{"formula": "SiO₂", "sg": "Ima2", "expt.": "SiO2 (P42/mnm): optical gap = 8.75 eV (single crystal, 290 K, optical absorption threshold)", "xc": "HSE06@PBE", "theoretical direct gap Eg,dir [eV]": 7.665}
{"formula": "Ca6AuSiN2", "sg": "Fm-3m", "case": "on the lattice of Ca6SiGeN2", "xc": "MACE-MPA-0 (machine-learned potential)", "Hill shear modulus [GPa]": 29.61, "Young's modulus (Voigt–Reuss–Hill average) [GPa]": 72.07, "C11 [GPa]": 75.53, "C12 [GPa]": 25.90, "C44 [GPa]": 33.32, "νH": 0.217}
{"formula": "tetragonal PbTiO3", "sg": "P4mm", "expt.": "volume = 12.62 Å³/atom (298 K, diffraction)", "xc": "DFT-r2SCAN", "volume per atom [Å³ per atom]": 13.2}
{"formula": "InGa₆AlN₈", "sg": "P4̄2m", "xc": "HSE06@PBE", "theoretical E_gap [eV]": 2.55}